First-principles data

SevenNet-l3i5 (machine-learned potential) predicts that SnGe3Se3Te (R3m) has an incompressibility of 36 GPa.

MACE-MPA-0 (machine-learned potential) gives Cs2Rh2SeS3 (Cm) an incompressibility of 60 GPa.

r²SCAN predicts that InGa2As2Sb (P1) has an incompressibility of 60 GPa.

MACE-MPA-0 (machine-learned potential) predicts that Ru5Ni2Pt (Cm) has an incompressibility of 277 GPa.

HSE06 predicts that IrCo2Al4 (Cmmm) has an incompressibility of 179 GPa.

PET-OMat-S (machine-learned potential) gives scheelite SrWO4 (I41/a) an incompressibility of 62 GPa. Measurements on it find a bulk modulus of 63 GPa (scheelite, powder, ADXRD in diamond-anvil cell).

PET-OMat-S (machine-learned potential) predicts that Mg4BC (P3m1) has an incompressibility of 70 GPa.

PBEsol gives Mn2Rh6B (Fm-3m) an incompressibility of 233 GPa.

PBEsol gives MnFe4Co (P3m1) an incompressibility of 317 GPa.

r²SCAN gives BaHBr2 (Pm) an incompressibility of 19 GPa.

PET-OMat-S (machine-learned potential) gives La8P4Se3 (C2/m) an incompressibility of 59 GPa.

PBEsol predicts that Ti2NiPtAl10 (I4/mmm) has an incompressibility of 119 GPa.